Calculated properties

| Crystal | Space group | Case | experimental value | Functional | Volume [A^3/atom] |
|---|---|---|---|---|---|
| AlV | P-6m2 | +0.75% biaxial strain in the (0001) plane | - | DFT (LDA) | 14 |
| tetragonal ordered Hf0.5Zr0.5N | P4mm | +1% biaxial strain in the (001) plane | - | DFT-PBEsol | 12 |
| tetragonal AlHf2NaO6 | P4/mmm | - | - | DFT (r2SCAN) | 13 |
| orthorhombic AuClTe2 | Cmcm | at 1 GPa | AuClTe2 (Cmcm) at ambient pressure: volume = 26.16 Å³/atom (diffraction) | DFT-PBEsol | 26 |
| cubic elpasolite Cs2F6KY | - | - | volume = 21.06 Å³/atom (diffraction) | SevenNet-0 (machine-learned potential) | 22 |
| monoclinic ordered InGa0.5Al0.5O3 | Cm | - | - | SevenNet-l3i5 (machine-learned potential) | 12 |
| orthorhombic Cu6SbSn | Pmm2 | +3% uniaxial strain along [001] | - | PBE+D3 | 14 |
| trigonal ordered Mg0.5Zn0.5Se | P3m1 | +1.6% biaxial strain in the (0001) plane | - | PET-MAD-S 1.6 (machine-learned potential) | 25 |
| orthorhombic Cd3In2Pt3 | Pmm2 | - | - | PET-OMat-S (machine-learned potential) | 19 |
| Ba2HfZrO6 | P4/mmm | - | - | PBEsol+U | 14 |
| β-NiZn | Pm-3m | - | volume = 12.30 Å³/atom (diffraction) | optB86b-vdW | 12 |
| BaPbAl4Te8 | P422 | -3% biaxial strain in the (001) plane | - | SevenNet-l3i5 (machine-learned potential) | 33 |
| orthorhombic Al2B2N3Sb | Amm2 | at 8 GPa | - | DFT-PBEsol | 13 |
| CaHfCd6 | P4/mmm | -1.6% uniaxial strain along [100] | - | DFT-PBEsol | 22 |
| cubic AuCu4Y | F-43m | +3% biaxial strain in the (001) plane | - | DFT-PBE | 16 |
| gallium-I | - | - | volume = 19.47 Å³/atom (diffraction) | DFT (r2SCAN) | 19 |